Formula  Symmetry  System  Theory  Remark  Result  experimental value
AuSrSb  P6_3/mmc  -  r²SCAN+rVV10  -  E_f -1.00 eV per atom  -
Sc8Sb4Te3  C2/m  -  DFT (r2SCAN)  -  net spin moment 0.00 μB/atom  -
AlCu2BTe4  I-4  -  a search for surface states (r²SCAN)  may differ on a face or cut of like energy  calculated extent of unoccupied surface states into the band gap 0.29 eV; calculated extension of filled surface states into the gap from the valence band edge 0.00 eV; calculated total extent of surface states into the band gap 0.29 eV  -
defect chalcopyrite mercury selenogallate  I-4  neutral Ga vacancy  r²SCAN+rVV10  -  change in net magnetic moment per vacancy 1 μB  -
Cr11WSi24  F222  -  DFT (r2SCAN)  -  E_f -0.24 eV per atom  -
Ir5MnMg2B2  P4/mbm  -  DFT (r2SCAN)  -  net spin moment 0.00 μB/atom  -
CuIrLa  Imma  -  DFT (r2SCAN)  -  r.m.s. velocity on the Fermi surface 4.15 10⁵ m/s; ω_p,a 3.46 eV; plasma energy along the b direction 3.05 eV; ħω_p,c 3.23 eV  -
(0001) Sn3Mg2O8 surface  P6_3mc  -  DFT (r2SCAN)  may be polar  surface energy per unit area 0.95 J/m^2  -
TiIn31O32  I4mm  -  DFT (r2SCAN)  -  E_f -1.57 eV per atom  -
GeTe2 (germanium ditelluride)  I-42d  (100) surface  RPBE  relaxed again to an a axis 12% longer than its try's  energy of hydrogen adsorption with the revised Perdew–Burke–Ernzerhof (RPBE) functional 0.56 eV  -
ordered Hg0.2Cd0.8Te  R3m  -  evGW0  -  calculated band gap 1.16 eV  Hg0.2Cd0.8Te (alloy, F-43m): band gap = 1.05 eV (300 K, optical transmission)
Pt3Sb2  Ibam  -  r²SCAN+rVV10  -  net spin moment 0.00 μB/atom  -
ZnCsP  P4/nmm  -  G0W0 from r²SCAN (with r²SCAN's spin-orbit coupling added)  -  smallest direct bandgap in single-shot GW (G₀W₀) with spin–orbit effects 0.97 eV; calculated difference between the direct and fundamental band gaps (G0W0+SOC) 0.00 eV  -
(101) Zn2Au4Ag5 surface  P2/m  -  DFT (r2SCAN)  -  surface energy per unit area 0.94 J/m^2  -
GaAsTe2  R-3m  -  r²SCAN+rVV10  -  net spin moment 0.00 μB/atom  -
(110) ordered HgTe0.25Se0.75 surface  Pmn2_1  -  r²SCAN+rVV10  -  surface energy per unit area 0.25 J/m^2  -
Pd3YbB  Pm-3m  -  DFT (r2SCAN)  -  V/N 15.6 Å^3/atom  volume = 13.66 Å³/atom (diffraction)
BaTa2O6 (barium metatantalate)  Pbam  -  hybrid DFT (HSE06)  -  calculated minimum direct band gap 5.08 eV  BaTa2O6 (tetragonal, P4/mbm): band gap = 3.8 eV
arsenopyrite-type RuSbTe  P21/c  -  r²SCAN+rVV10  -  E_f -0.37 eV per atom  -
Li2Mg4Zn3  P-3m1  -  DFT (r2SCAN)  -  E_f -0.12 eV per atom  -
(100) antiperovskite SnLa3C surface  -  -  r²SCAN+rVV10  -  surface energy per unit area 0.91 J/m^2  -
CuHf4Si3  Pmm2  -  r²SCAN+rVV10  -  incompressibility 159 GPa  -
(010) GaY2As surface  Cmcm  -  RPBE  on the Y side of (010), C next to Y, O to Ga and Y  DFT-RPBE energy of side-by-side CO2 dissociation products -1.82 eV  -
Ca8Mg8GeO32As7F8  C2  -  r²SCANh  -  V/N 12.1 Å^3/atom  -